First-principles data

We ran DFT-PBEsol on B11 AuTi in #129 and found that its E_form is -0.48 eV atom⁻¹. When As2In7P2Sb3 in #119 is calculated with DFT (r2SCAN), the softest optical mode frequency at q = 0 (negative if unstable) is 31.56 cm^-1, the mean κ_lat (T = 300 K) is 9.959 W m-1 K-1 and the κl,avg (300 K, no isotope scattering) is 9.989 W m-1 K-1. When Ga2Se2Te in #166 (-0.5% (0001) biaxial strain) is calculated with DFT (LDA), the softest optical mode frequency at q = 0 (negative if unstable) is -26.01 cm^-1. We ran rev-vdW-DF2 on AgGa2Pt2 in #164 and found that its E_form is -0.37 eV atom⁻¹. We ran hybrid DFT (HSE06) on CsO4Rb2Tc in #82 and found that its crystallographic density Dx is 4.190 g/cc, its unit-cell parameter a is 6.417 Å and its c lattice constant is 8.965 Å. We ran DFT-PBEsol on Pt2AuIn in P4/mmm and found that its softest optical mode frequency at q = 0 (negative if unstable) is 90.48 cm^-1. We ran DFT-PBEsol on CaCoGe2Mn in #119 (+1.5% biaxial strain parallel to (001), zero out-of-plane strain) and found that its softest optical mode frequency at q = 0 (negative if unstable) is 114.0 cm^-1. We ran DFT (r2SCAN) on Tl3In2Cl2Br3 in Cm and found that its cell volume per atom is 35.3 Å3/atom. When Al2O8PbSi2 in #147 is calculated with DFT (LDA), the E_form is -3.02 eV atom⁻¹. We ran hybrid DFT (HSE06) on PdNi2Al in P4/mmm (remark: without LO-TO splitting) and found that its highest phonon wavenumber at q = 0 (without LO–TO splitting) is 291 cm^-1. When BiLiS2 in #166 (+1.5% biaxial strain parallel to (0001), zero out-of-plane strain) is calculated with GW (G0W0@PBE), the calculated bandgap energy is 1.94 eV. When PdRuSc2 in #123 (lattice parameters set to Sc2RuNi values) is calculated with hybrid DFT (HSE06), the D(E) averaged from about 0.2 eV below to about 0.2 eV above EF is 0.207 states/eV per atom. When As4BeGe2Hg in #121 is calculated with DFT-PBEsol, the E_form is -0.03 eV atom⁻¹. We ran DFT (r2SCAN) on Sr3N2 (strontium nitride) in #164 and found that its crystallographic density Dx is 3.818 g/cc, its mean distance to the closest neighbouring atom is 2.554 Å, its unit-cell parameter a is 3.889 Å, its c lattice constant is 9.660 Å and its average distance from the Sr site to its first coordination shell is 2.652 Å. In experiments on YNbO4 (C2/c), the band gap is 4.4 eV (transmittance). When YNbO4 (yttrium niobate) in #13 is calculated with hybrid DFT (HSE06), the calculated smallest valence-to-conduction band gap at the same k-point is 5.335 eV. When Al3BN4 in #215 (P = 3 GPa) is calculated with DFT (r2SCAN), the cell volume per atom is 9.1 Å3/atom. We ran PET-OMAD-S (machine-learned potential) on Cs2SnTe4Zn2 in #12 and found that its isotropic shear modulus μ (Hill approximation) is 12.34 GPa, its aggregate Young's modulus Y (VRH) is 31.11 GPa, its VRH Poisson's ratio is 0.261, its polycrystalline longitudinal sound velocity is 2.640 km/s, its aggregate shear-wave velocity VS is 1.503 km/s and its Debye temperature derived from elastic moduli is 152.6 K. When Hf2TiSeS5 in P1 is calculated with r2SCAN+D3(BJ) (remark: doubtful), the electron band mass is 0.69 m_e. When Ag2K2S4Zr in #21 is calculated with SCAN+rVV10, the cell volume per atom is 25.6 Å3/atom. As measured, CdGa2O4 (Fd-3m) has a band gap of 3.5 eV (powder, diffuse reflectance). We ran DD-RSH-CAM on cadmium gallate spinel and found that its calculated bandgap energy is 4.44 eV. When Al2La2SSe3 in #6 is calculated with DFT-PBEsol (remark: doubtful), the hole effective mass mh* harmonically averaged over directions is 0.695 m_e. We ran MACE-MPA-0 (machine-learned potential) on BGaP2 in #160 (+1.5% biaxial strain parallel to (10-10), zero out-of-plane strain) and found that its E_strain is 5.277 meV atom⁻¹ and its average in-plane normal stress (+ tensile, − compressive) is 3.418 GPa. When SrPb5Se6 in C2/m (at 1.5 GPa) is calculated with hybrid DFT (HSE06) (remark: without LO-TO splitting), the highest phonon wavenumber at q = 0 (without LO–TO splitting) is 152 cm^-1. We ran DFT (r2SCAN) on MoS8Sn2Zr in #12 and found that its E_form is -0.79 eV atom⁻¹. We ran LAK on rock-salt barium telluride (+3% (110) biaxial strain) and found that its E_strain is 13.74 meV atom⁻¹ and its average in-plane normal stress (+ tensile, − compressive) is 1.574 GPa. When AgAl5 in #47 is calculated with DFT-PBEsol, the Drude plasma energy ħω_p averaged over directions is 9.440 eV and the mean ρ0 × λ over crystal directions is 6.906 10⁻¹⁶ Ω m². When H6PdRb2 in #225 (uniaxially strained by +1.6% along [110], zero transverse strain) is calculated with DFT (r2SCAN), the mean distance to the closest neighbouring atom is 1.947 Å, the shortest Pd–neighbor distance in the first coordination shell is 1.630 Å and the d_max from Pd to its first coordination shell is 1.630 Å. We ran DFT (r2SCAN) on NiSi2Zr in #129 and found that its bulk modulus B is 141 GPa. We ran PET-OMAD-S (machine-learned potential) on MoNb4 in #87 and found that its E_form is -0.06 eV atom⁻¹. When As4Br4S3Se in #8 is calculated with DFT (LDA), the cell volume per atom is 23.8 Å3/atom. When Al3InSe3Te in #8 is calculated with r2SCAN+D3(BJ) (remark: doubtful), the electron band mass is 0.40 m_e. When AlCuPt2 in #225 is calculated with DFT (LDA), the E_form is -0.66 eV atom⁻¹.